CeAgCd2 (space group Fm-3m) by HISS => density of states N(E) averaged over approximately E_F ± 0.2 eV 0.340 states/eV per atom, spin polarization near E_F -9.10 %, largest local magnetic moment (spin contribution) 0.997 Bohr magnetons
zirconium titanium platinum silicide (ZrTiPt2Si2) (space group P-4m2), N_Si (site 2 of 2), 1-in-8 replacement by r²SCAN => a-axis lattice constant 4.210 Å, lattice parameter c 6.084 Å, average bond length at the dopant site (4 nearest neighbors) 2.340 Å, relative change in volume per atom 0.270 %
Pd-Cu-In compound Pd2CuIn (space group P4/mmm), Co_Cu, 1-in-8 replacement by r²SCAN (remark: doubtful: the run may have ended in a false, metastable or unconverged electronic or spin state) => a-axis lattice constant 4.057 Å, lattice parameter c 3.710 Å, average bond length at the dopant site (12 nearest neighbors) 2.789 Å, relative change in volume per atom 0.134 %
Ti-Mo-Cu compound Ti3MoCu2 (space group P4/mmm), (1 1 0) facet, d_slab = 6.7 Å by GGA-PBEsol => surface energy σ 2.17 J/m^2
molybdenum tungsten nitride (MoW7N8) (space group Imm2) by r²SCAN => theoretical band-gap energy 0.00 eV
Ti-Co-Cu compound Ti5Co6Cu (space group Immm), (0 0 1) facet, d_slab = 18.1 Å by GGA-PBEsol => density of states N(E) averaged over approximately E_F ± 0.2 eV 0.813 states/eV per atom
ScOCl (space group Pmmn), freestanding sheet, 1L by LDA => E_vac − E_CBM 4.37 eV
K2In2AsP (space group P-1) by HSE => theoretical band-gap energy 0.98 eV
Zr-Ir-Rh-In compound Zr3Ir2RhIn3 (space group P-62m) by r²SCAN (remark: doubtful: the average over energy may be far from the value at the Fermi level itself, and can even change the other way) => density of states N(E) averaged over approximately E_F ± 0.4 eV 0.478 states/eV per atom
chromium silicide (CrSi) (space group P4/nmm), (1 1 0) facet, d_slab = 10.6 Å by GGA-PBEsol => surface energy σ 2.07 J/m^2
Co-Ni-Cu compound Co2Ni3Cu (space group P-3m1) by r²SCAN => density of states N(E) averaged over approximately E_F ± 0.4 eV 0.941 states/eV per atom, spin polarization near E_F -69.89 %, largest local magnetic moment (spin contribution) 1.978 Bohr magnetons
iron cobalt platinum boride (Fe2CoPtB2) (space group Fmm2), neutral V_B, 36 atoms per supercell by GGA-PBEsol => density of states N(E) averaged over approximately E_F ± 0.4 eV 0.818 states/eV per atom, spin polarization near E_F -37.31 %, net μ_spin per cell 32.1 Bohr magnetons, largest local magnetic moment (spin contribution) 2.288 Bohr magnetons
Zr2MoGe6 (space group C222), neutral Mo vacancy, 36-atom cell by r²SCAN => density of states N(E) averaged over approximately E_F ± 0.4 eV 0.346 states/eV per atom
Ta-Ir compound Ta4Ir (space group I4/m), (1 0 0) facet, d_slab = 7.1 Å by PET-MAD-S 1.6 (machine-learned potential) => surface energy σ 2.68 J/m^2
zirconium tantalum carbide (ZrTaC2) (space group P4/nmm), (1 0 1) facet, d_slab = 9.1 Å by r²SCAN+SOC => density of states N(E) averaged over approximately E_F ± 0.2 eV 0.234 states/eV per atom
PtSSe (space group P-3m1), freestanding sheet, 4-layer-thick film by r²SCAN+D3(BJ) => E_vac − E_CBM 5.22 eV
Hf-V compound Hf3V (space group Fm-3m) by r²SCAN (remark: doubtful: the run may have ended in a false, metastable or unconverged electronic or spin state) => volume 19.7 Å³ per atom
AlB7N4P4 (space group Cm) by r²SCAN+D3(BJ) => mean interlayer spacing ⟨d⟩ 13.26 Å
MgPt2Ga (space group Fmmm) by OFR2 => density of states N(E) averaged over approximately E_F ± 0.4 eV 0.236 states/eV per atom
Zr-Fe-Au compound Zr3Fe2Au (space group P4/mmm) by HSE => density of states N(E) averaged over approximately E_F ± 0.2 eV 0.464 states/eV per atom
tetragonal SrSnO3 (space group I4/mcm) by optB88-vdW => volume 13.9 Å³ per atom; vs measured: SrSnO3 (Pnma): volume 13.07 Å³/atom (diffraction)
Ca-In-Bi compound CaIn2Bi2 (space group P63/mmc), La_Ca, 1-in-6 replacement by PET-OMat-S (machine-learned potential) => substitutional energy -0.31 eV
barium lanthanum ruthenium oxide (Ba3LaRu2O9) (space group P63/mmc), neutral Ag_i, 30-atom cell, μ_i = μ_i(pure element) by GGA-PBEsol => defect formation energy 2.72 eV
Cd5S4Se (space group I-4) by SevenNet-0+D3(BJ) (machine-learned potential) => B_0 56 GPa